DFT-HSE06 gives rhombohedral Mn2InSbO6 (R3, no. 146) (remark: not the ground state) a computed band gap of 1.50 eV. GAM gives TiAuAl (P-6m2) a computed band gap of 0.00 eV. HSE12 gives hexagonal SnSe (P63mc, no. 186) (on the lattice of GeSe) a computed band gap of 0.00 eV. Experimentally, unstrained SnSe (orthorhombic layered (GeS type), Pnma) has a band gap of 0.8 eV (single crystal, 300 K, optical reflectance). DFT-HSE06 gives orthorhombic ScPb2TaO6 (Amm2, no. 38) a computed band gap of 3.91 eV. HSE12s predicts that tetragonal Zr4RuPd (P4/mmm, no. 123) has a computed band gap of 0.00 eV. DFT (LDA) predicts that monoclinic Hf3S4Te2 (C2/m, no. 12) (+1% biaxial strain in the (100) plane) has a computed band gap of 0.00 eV. DFT-PBEsol predicts that trigonal ordered Ga0.25Al0.75P0.75As0.25 (P3m1, no. 156) has a computed band gap of 1.39 eV. MS0 predicts that TiMoGeSi3 (C2) has a computed band gap of 0.00 eV.